formula, space group, functional, remark, enthalpy of formation [eV per atom], measured
Sr4Ga6O12Te, I-43m, DFT-PBEsol, -, -2.21, -
Hf2ZrC2, R-3m, DFT-HSE06, -, -0.88, -
La2PtAgZn4, "Amm2, orthorhombic", optB88-vdW, -, -0.53, -
CsK3Au2As2, Pm, DFT (LDA), doubtful: it includes the strain energy of another functional's geometry, -0.50, -
CaZnIn, I4/mmm, rMS-RPBEl, -, -0.29, -
SrHgIn2Ge, "I4mm, tetragonal", DFT-HSE06, -, -0.33, -
Fe4Al3Ge, "Im-3m, cubic", DFT-HSE06, doubtful, 0.17, -
SrPtSeO6, "P312, trigonal", BEEF-vdW, -, -1.24, -
Ti2Ga, I4/mmm, DFT-PBEsol, -, -0.38, "Ti2Ga (P63/mmc): formation enthalpy -117 kJ/mol, or -0.4042 eV/atom (powder, 298 K, direct synthesis calorimetry)"
Na2MoBr6, "R-3, rhombohedral", DFT-HSE06, doubtful: it includes the strain energy of another functional's geometry, -1.17, -
Mn3FeAl6, "Amm2, orthorhombic", PET-OMat-S (machine-learned potential), -, -0.25, -
ZrAuIn, P63/mmc, DFT-HSE06, doubtful: it includes the strain energy of another functional's geometry, -0.48, -
W2RuNi, "Pmm2, orthorhombic", RPA@r2SCAN, -, 0.09, -
Sr5Ga, "P4/mmm, tetragonal", r2SCAN+D3(BJ), doubtful: it includes the strain energy of another functional's geometry, -0.13, -
Cu7Al, "Fm-3m, cubic", optB88-vdW, -, -0.09, -
Cu2ZnSnSe2S2, "Pmn2_1, orthorhombic", PBEsol+D3(BJ), doubtful: it includes the strain energy of another functional's geometry, -0.40, -
Hf2SiGe, "Pmn2_1, orthorhombic", DFT-PBEsol, -, -0.80, -
Sr3CeHg4, "Im-3m, cubic", DFT (LDA), doubtful: it includes the strain energy of another functional's geometry, -0.52, -
Ta2WNi, "P4/mmm, tetragonal", SevenNet-l3i5 (machine-learned potential), -, -0.20, -
Lu2CuO4, Cmce, DFT-HSE06, -, -2.55, -
KCdAs, "P4/nmm, tetragonal", DFT (LDA), doubtful: it includes the strain energy of another functional's geometry, -0.48, -
Fr2CsBiH2F4, I4/mmm, DFT-HSE06, -, -1.70, -
MgZn2Se2Te, Imm2, DFT-PBEsol, -, -0.71, -
Ba2ScO3Cl, "P4/nmm, tetragonal", WC, doubtful: it includes the strain energy of another functional's geometry, -3.28, -
K3LaTb2S6, "C2/m, monoclinic", DFT-PBEsol, -, -1.91, -
ZnZr3N, "Pmmm, orthorhombic", DFT-HSE06, -, -0.83, -
K2Ti2O5, C2/m, r2SCAN+D3(BJ), -, -2.94, -
HfNbSe3Te, "P3m1, trigonal", DFT-r2SCAN, doubtful: it includes the strain energy of another functional's geometry, -1.05, -
In2Al5Sb7, "I-4m2, tetragonal", PET-OMat-S+D3(BJ) (machine-learned potential), -, -0.04, -
W6RuCo, "Pm-3, cubic", optPBE-vdW, -, 0.13, -
CaNi2GaSi, I4mm, rMS-RPBEl, -, -0.49, -
CsCu3S2, C2/m, DFT-HSE06, -, -0.61, -